Calculated properties

r2SCAN+rVV10 gives GeO2 [I41/amd] a cell volume per atom of 10.3 Å³ per atom. In experiments on GeO2 (P42/mnm), the volume is 9.20 Å³/atom (diffraction). DFT (r2SCAN) predicts that Nb3Os2CuSn3 [Cc] has a heat of formation of -0.17 eV atom⁻¹. DFT (r2SCAN) predicts that CsCl-type PdBe has a magnetization M of 0.00 Bohr magnetons per atom. RPBE predicts that Pt/Ru(0001), 90 °C has a lowest second-layer exchange energy of 0.93 eV. HSE06+D3 gives Li3LaBi2 [P-3m1] a magnetization M of 0.00 Bohr magnetons per atom. r2SCAN+rVV10 gives a (011)-oriented surface of BaPbTi2O6 [Amm2] (remark: may be polar) a surface energy σ of 1.54 J/m². DFT (PBEsol) predicts that TiC-gated stack of 1.2-nm-thick HfO2 on 0.4-nm-thick SiO2 whose oxygen layer contains 3 C and whose contact plane contains 2 Hf and 2 Ta has a work of separation per unit area of 9.19 J/m². r2SCAN gives a solid solution of 10 mol% GaP in GaAs, Be-doped at a level of 10^19.9 cm⁻³, after growth at 600 °C with anion share 0.4 a base-10 logarithm of the equilibrium solubility in cm⁻³ of 20.29. DFT (PBEsol) predicts that the Si(111) surface with 2/3 ML of H and 1/3 ML of I at a strain of −3% has an energy change upon grafting of -0.272 eV per site. DFT (r2SCAN) predicts that Ac2Ni8In2H [C2] (no spin) has a cell volume per atom of 15.5 Å³ per atom. r2SCAN+rVV10 predicts that the (01-11) surface of KScSeS [P3m1] has a surface energy σ of 0.57 J/m². a learned potential, on slabs that it relaxed and DFT didn't predicts that SrZnOSe [P63mc] (face: (1 1 6)) has a weighted surface energy ⟨γ⟩ from the Wulff construction (slabs optimised with an ML potential, not with DFT) of 0.76 J/m², a Wulff area fraction of the main facet family from slabs relaxed with a machine-learning potential but not with DFT of 65 %, a flatness of the equilibrium crystal shape from slabs relaxed with a machine-learning potential rather than DFT of 1, an elongation of the equilibrium crystal shape from slabs relaxed with a machine-learned potential rather than DFT of 1.93, a sphericity of the equilibrium crystal shape from slabs relaxed with a machine-learning potential rather than DFT of 0.88 and a Wulff area fraction of {116} from slabs relaxed with a machine-learned potential and not with DFT of 35 %.